First-principles data

Compound & Space group & Case & experimental value & Theory & Remark & Calculated minimum direct energy gap [eV] \\
\hline
SbGaN2 & R3m, #160 & - & - & HSE06@PBE & - & 1.089 \\
CdI2-type HfSe2 & - & - & smallest direct gap 2.02 eV (1T, reflectivity) & PBE+D3(BJ) & - & 1.382 \\
Pb2Zn2S3Se & P3m1 & - & - & DFT-PBEsol & - & 1.183 \\
ZrBr4 & P2/c, #13 & - & - & PBE+D3(BJ) & - & 2.791 \\
GaBe2N2Cl & P-6m2, #187 & - & - & HSE06@PBE & - & 2.419 \\
WSe3 & P-421m, #113 & +0.8% biaxial strain in the (001) plane & - & GFN1-xTB (tight binding) & doubtful: it relaxed to a cell whose proportions differ from the given one's by over 8% & 0.923 \\
ordered Al0.5Ga0.5VSe4 & C2, #5 & - & - & PBE0+D3(BJ)-ATM & - & 1.601 \\
AgLaSeTe & R3m, #160 & at 4 GPa & - & HSE06@PBE & doubtful: the cells may differ in a second way, such as a distortion that only some of them made, so their differences needn't come from the stated change & 2.212 \\
ZrSi2O6 & C222 & on the lattice of GeSi2O6 & - & PBE0@PBE & - & 7.264 \\
NaK5S3 & P-62m, #189 & - & - & PBE+D3(BJ) & - & 1.449 \\
GeBiSbTe4 & R3m, #160 & -1% biaxial strain in the (0001) plane & unstrained GeBiSbTe4 (trigonal, R-3m): band gap 0.2 eV & DFT-r2SCAN & - & 0.302 \\
PtCs2F6 & P-3m1, #164 & - & - & DFT-HSE06 & - & 4.810 \\
VIn2PO8 & Amm2, #38 & +3.6% biaxial strain in the (001) plane & - & HSEsol & - & 4.391 \\
Ga2S3 & Imm2, #44 & at 2 GPa & Ga2S3 (Cc) at ambient pressure: band gap 3.2 eV & GW (G0W0@PBE) & - & 3.002 \\
AlScY2O6 & P-6m2, #187 & - & - & DFT-HSE06 & - & 4.895 \\
ordered MoSe0.5Te1.5 & - & atomically thin sheet & - & DFT-r2SCAN & - & 1.351 \\
TiHf2O6 & Immm, #71 & at 4 GPa & - & r2SCAN0 & - & 4.359 \\
HAlO2 & Pnnm & - & - & HSE06@PBE & - & 7.981 \\
cubic TiPbO3 & - & - & - & HSEsol & - & 2.656 \\
ordered Ga0.5In0.5N & P3m1, #156 & - & Ga0.5In0.5N (alloy, wurtzite, P63mc): band gap 1.75 eV (film, 295 K, optical absorption) & GW (G0W0@PBE) & - & 0.967 \\
ScAlN2 & P3m1 & -1.5% biaxial strain in the (0001) plane & - & DFT-HSE06 & - & 4.369 \\
stishovite (SiO2) & P42/mnm, #136 & - & optical gap 8.75 eV (single crystal, 290 K, optical absorption threshold) & WC & - & 5.137 \\
TaScBa2O6 & P4/mmm, #123 & +1% biaxial strain in the (110) plane & unstrained TaScBa2O6 (Fm-3m): band gap 4.66 eV (powder, diffuse reflectance) & MS2 & - & 1.347 \\
B1 CsF & - & +1.5% biaxial strain in the (001) plane & - & GW (G0W0@PBEsol) & - & 8.558 \\